DFT results

Compound, Space group, Case, Functional, Calculated band gap [eV], experiment
tetragonal CrTiN, No. 129, -, r2SCAN+rVV10, 0.00, -
trigonal zinc telluride, No. 164, -, GW (G₀W₀@PBE), 1.72, ZnTe (F-43m): band gap 2.3 eV (bulk)
monoclinic AlIn5NP5, No. 8, -, HSE06, 0.25, -
CoPdO2 delafossite, -, under 2.5 GPa pressure, TM, 0.00, "CoPdO2 (delafossite, R-3m) at ambient pressure: band gap 0 eV (metallic, no gap)"
hexagonal AlTi6Sb2, No. 189, -, BLYP, 0.00, -
CoNiGa2, P4/mmm, -, optB88-vdW, 0.00, -
orthorhombic AlIrMoW, No. 47, -, HSE06, 0.00, -
triclinic W5Nb, No. 2, -, HISS+SOC, 0.00, -
tetragonal InSc6N7, No. 139, -, LDA, 0.00, -
tetragonal ZnCuY4, No. 123, in the unit cell of Y4AgZn, HSE06, 0.00, -
orthorhombic GeSi7, No. 35, -, HSE06, 0.76, -
tetragonal SnZnAgNaS4, No. 82, -, HSE06, 2.04, -